r²SCAN+rVV10 run on AgCdAlTe3 [I-42d] finished: volume = 31.6 Å³/atom
r2SCAN meta-GGA run on Sc5TeSe5 [C2/m] finished: volume = 22.9 Å³/atom
r2SCAN meta-GGA run on LiZrIn6 [#123] finished: volume = 22.4 Å³/atom
r²SCAN+rVV10 run on SbS2 [P21] finished: volume = 24.1 Å³/atom
r2SCAN meta-GGA run on Y5Ge6 [#65] finished: volume = 22.3 Å³/atom
HSE06 hybrid DFT run on SrB4O7 (strontium tetraborate) [#31] finished: volume = 8.4 Å³/atom; vs measured: volume = 8.37 Å³/atom (diffraction)
HSE06 hybrid DFT run on TiGeO4 [#109] finished: volume = 9.8 Å³/atom
r2SCAN meta-GGA run on Rh4GeSb3 [#6] finished: volume = 17.8 Å³/atom
HSE06+D3 run on Bi2Sb2Te3Se3 [#160] finished: volume = 28.7 Å³/atom
r2SCAN meta-GGA run on Lu6PtBi2 [#189] finished: volume = 26.3 Å³/atom
rev-vdW-DF2 run on Th2AsN2 [#164] finished: volume = 20.5 Å³/atom
DFT (PBEsol) run on BaGe7N10 [#7] finished: volume = 14.0 Å³/atom